Computed values

With DFT (PBEsol), we obtain for SrAl$_{2}$Te$_{4}$ (strontium aluminum telluride) [I422] a wavenumber of the lowest-lying optical phonon at the Brillouin zone centre (negative if imaginary) of 37.13 1/cm, an isotropic average of the lattice thermal conductivity tensor at 300 K of 1.519 W/m-K, a κ$_{L}$ perpendicular to c at 300 K of 0.954 W/m-K, a lattice thermal conductivity κ$_{L}$ along c at 300 K of 2.648 W/m-K and an average κ$_{L}$ at 300 K (isotopically pure) of 1.533 W/m-K.
Calculations on Ga$_{2}$InN$_{2}$As [P3m1] ((10$\bar{1}$0) biaxial strain, ε = +1.2%) with hybrid DFT (HSE06) yield a V/N of 16 Å^3/atom.
With SevenNet-l3i5 (machine-learned potential), we obtain for YLaAl$_{2}$O$_{6}$ (yttrium lanthanum aluminum oxide) [R$\bar{3}$] an E$_{form}$ of -3.1 eV/atom.
With PBEsol+U, we obtain for InLuOSe$_{2}$ [P4/nmm] (remark: doubtful) a directional harmonic mean hole mass ⟨1/m$_{h}$*⟩⁻¹ of 0.861 m_e.
With DFT (PBEsol), we obtain for lithium tetraselenophosphate (Li$_{3}$PSe$_{4}$) [I$\bar{4}$2m] a Θ$_{D}$ (elastic) of 182.6 K.
Calculations on Ga5AlAs6 [C222] with DFT (r2SCAN) yield a mass per unit volume of 5.014 g/cm^3, a mean nearest-neighbour distance of 2.454 angstrom, a cell length a of 5.670 angstrom, a cell parameter along the b axis of 17.00 angstrom, a lattice parameter c of 5.670 angstrom and a ⟨d$_{NN}$⟩ (As site, 4-fold coordination) of 2.455 angstrom.
With DFT (PBEsol), we obtain for ZrRhPtAu [Pmmm] (remark: without LO-TO splitting) an ω$_{max}$(Γ) of 194 1/cm.
Calculations on thallium bismuth disulfide (TlBiS$_{2}$) [R$\bar{3}$m] (external pressure of 0.5 GPa) with rev-vdW-DF2 yield a V/N of 27 Å^3/atom. Experiment gives TlBiS2 (R-3m) at ambient pressure a volume of 26.59 Å³/atom (295 K, diffraction).
With DFT (r2SCAN), we obtain for FeMnO$_{3}$ (iron manganese oxide) [R$\bar{3}$] an E$_{form}$ of -1.9 eV/atom.
Calculations on FeNaO$_{6}$Br [P312] (at the lattice parameters of NaFeO$_{6}$I) with DFT (PBEsol) yield a magnetic moment of 0.2 μB per atom.
With rev-vdW-DF2, we obtain for Sc$_{2}$TeSe [P$\bar{6}$m2] a calculated energy band gap of 0.0 eV.
With DFT (r2SCAN), we obtain for intermetallic LaAu$_{2}$Sn$_{2}$ [I4/mmm] a wavenumber of the lowest-lying optical phonon at the Brillouin zone centre (negative if imaginary) of -41.71 1/cm.